{"formula": "trigonal Pd3P2S8", "sg": "P-3m1", "xc": "PBE+D3(BJ)", "hole effective mass (harmonic mean over directions) [mₑ]": 1.225}
{"formula": "monoclinic TaNb4N5", "sg": "Cm", "case": "+1.5% (001) biaxial strain", "xc": "PET-MAD-S 1.6 (machine-learned potential)", "energy difference ΔE with respect to the unstrained lattice [meV atom⁻¹]": 8.948, "average in-plane stress (σxx + σyy)/2 (tensile > 0) [GPa]": 8.762}
{"formula": "orthorhombic Fe3NiB2", "sg": "Fmm2", "case": "+1% (001) biaxial strain", "xc": "LDA", "lattice constant a [Å]": 4.133, "lattice constant b [Å]": 6.999, "c-axis length [Å]": 6.962, "density ρ [g/cm^3]": 8.174, "average nearest-neighbor distance [Å]": 2.097, "shortest center-to-vertex distance in the Fe coordination polyhedron [Å]": 2.110}
{"formula": "tetragonal Sr2ZrTiO6", "sg": "I4/m", "xc": "SevenNet-0 (machine-learned potential)", "average volume per atom [Å^3/atom]": 13.3}
{"formula": "Fe3Pt2Ni7", "sg": "Pmmm", "xc": "PBE", "density ρ [g/cm^3]": 11.13, "average nearest-neighbor distance [Å]": 2.539, "lattice constant a [Å]": 3.642, "lattice constant b [Å]": 3.648, "c-axis length [Å]": 10.88, "average distance from the Pt site to its 12 nearest neighbors [Å]": 2.596}
{"formula": "rhombohedral Mg4TeSe3", "sg": "R3m", "case": "-2% (0001) biaxial strain", "xc": "PBE", "perpendicular strain ε⊥ along the (0001) normal [%]": 1.519}
{"formula": "monoclinic BiSbTe3", "sg": "P2/m", "xc": "vdW-DF-cx", "average volume per atom [Å^3/atom]": 33.5}
{"formula": "orthorhombic Hf3VCN3", "sg": "Amm2", "case": "lattice parameters set to Ti3VCN3 values", "xc": "PBEsol", "density of states N(E) averaged over approximately EF ± 0.2 eV [states/eV per atom]": 0.339}
{"formula": "monoclinic Mg7ZnO8", "sg": "P2/m", "case": "3 GPa", "xc": "PBE+D3(BJ)", "hole effective mass (harmonic mean over directions) [mₑ]": 2.401}
{"formula": "PbGe", "sg": "F-43m", "case": "+0.75% biaxial strain in the (110) plane", "xc": "revPBE", "density of states N(E) averaged over approximately EF ± 0.2 eV [states/eV per atom]": 0.200, "⟨vF⟩ [10⁵ m/s]": 7.644}
{"formula": "rhombohedral K4BeP2", "sg": "R-3m", "xc": "PBEsol", "average volume per atom [Å^3/atom]": 31.3, "lab value": "volume = 32.36 Å³/atom (diffraction)"}
{"formula": "h-BN", "sg": "P63/mmc", "xc": "rev-vdW-DF2", "remark": "doubtful", "hole effective mass (harmonic mean over directions) [mₑ]": 0.971}
{"formula": "monoclinic CuTa2P3F3", "sg": "Cm", "xc": "LDA", "average volume per atom [Å^3/atom]": 15.3}
{"formula": "Y2Te2Se", "case": "freestanding sheet", "xc": "HSE06", "computed direct gap Eg,dir [eV]": 2.168}
{"formula": "rhombohedral NbTiC2", "sg": "R-3m", "xc": "PBE", "computed energy gap [eV]": 0.00}
{"formula": "orthorhombic Ta2W2C3N", "sg": "Fmm2", "case": "-4.5% (001) biaxial strain", "xc": "PBEsol", "density of states N(E) averaged over approximately EF ± 0.2 eV [states/eV per atom]": 0.338}
{"formula": "1T-SnSe2", "sg": "P-3m1", "case": "+3% (0001) biaxial strain", "xc": "rev-vdW-DF2", "energy difference ΔE with respect to the unstrained lattice [meV atom⁻¹]": 12.15, "average in-plane stress (σxx + σyy)/2 (tensile > 0) [GPa]": 2.273}
{"formula": "HfSnN2Cl2", "case": "sheet", "xc": "revTPSS", "computed energy gap [eV]": 2.20}
{"formula": "orthorhombic TaNb2C3", "sg": "Amm2", "xc": "r2SCAN", "average volume per atom [Å^3/atom]": 11.6}
{"formula": "WMoSe4", "case": "freestanding sheet, +1.2% in-plane biaxial strain", "xc": "GFN1-xTB (tight binding)", "energy difference ΔE with respect to the unstrained lattice [meV atom⁻¹]": 3.062, "average in-plane stress (tensile positive) [N/m]": 1.248}
{"formula": "monoclinic WMoS2Se2", "sg": "Pm", "xc": "SevenNet-l3i5+D3(BJ) (machine-learned potential)", "wavenumber of the lowest-lying optical phonon at the Brillouin zone centre (negative if imaginary) [cm-1]": 98.96}
{"formula": "Al2PSb", "sg": "R3m", "case": "at 2 GPa", "xc": "GW (G₀W₀@PBEsol)", "computed energy gap [eV]": 1.01}
{"formula": "cubic BaLaTi2O6", "sg": "Fm-3m", "xc": "r2SCAN", "average volume per atom [Å^3/atom]": 12.4}
{"formula": "BAs", "sg": "F-43m", "case": "on the lattice of BP", "xc": "WC", "average electron effective mass [mₑ]": 0.28}
{"formula": "WVS4", "case": "sheet, +1.6% biaxial strain in its plane", "xc": "PBE+SOC", "computed energy gap [eV]": 0.00}
{"formula": "LaYGeI2", "case": "sheet", "xc": "PBE", "lattice constant a [Å]": 4.370, "average nearest-neighbor distance [Å]": 3.089, "geometric thickness (center to center of the outermost atoms) [Å]": 7.317, "shortest center-to-vertex distance in the Y coordination polyhedron [Å]": 2.956, "longest center-to-vertex distance in the Y coordination polyhedron [Å]": 3.188}
{"formula": "tetragonal PbSnSeTe", "sg": "P4/mmm", "case": "-3% equibiaxial strain in (001), other strain components zero", "xc": "PBEsol", "energy difference ΔE with respect to the unstrained lattice [meV atom⁻¹]": 27.24, "average in-plane stress (σxx + σyy)/2 (tensile > 0) [GPa]": -5.139}
{"formula": "chromatite (CaCrO4)", "case": "+1.5% (001) biaxial strain", "xc": "PET-OMat-S (machine-learned potential)", "energy difference ΔE with respect to the unstrained lattice [meV atom⁻¹]": 2.211, "average in-plane stress (σxx + σyy)/2 (tensile > 0) [GPa]": 1.588}
{"formula": "tetragonal CdSnO2", "sg": "P4mm", "case": "lattice parameters set to PbSnO2 values", "xc": "LDA", "elastic modulus C11 [GPa]": 42.86, "elastic modulus C12 [GPa]": 58.34, "elastic modulus C13 [GPa]": -1.26, "elastic modulus C33 [GPa]": 14.48, "elastic modulus C44 [GPa]": -26.33}
{"formula": "tetragonal ZrMoSe5", "sg": "I4mm", "xc": "PBEsol", "density of states N(E) averaged over approximately EF ± 0.2 eV [states/eV per atom]": 0.631}
{"formula": "cubic YRh3C", "sg": "Pm-3m", "case": "-1.5% axial strain in the [111] direction", "xc": "r²SCAN+D3(BJ)", "energy difference ΔE with respect to the unstrained lattice [meV atom⁻¹]": 2.256, "uniaxial stress (tension positive) [GPa]": -3.392}
{"formula": "tetragonal Pb2SnHfO6", "sg": "P4/mmm", "xc": "PBEsol", "computed direct gap Eg,dir [eV]": 2.438}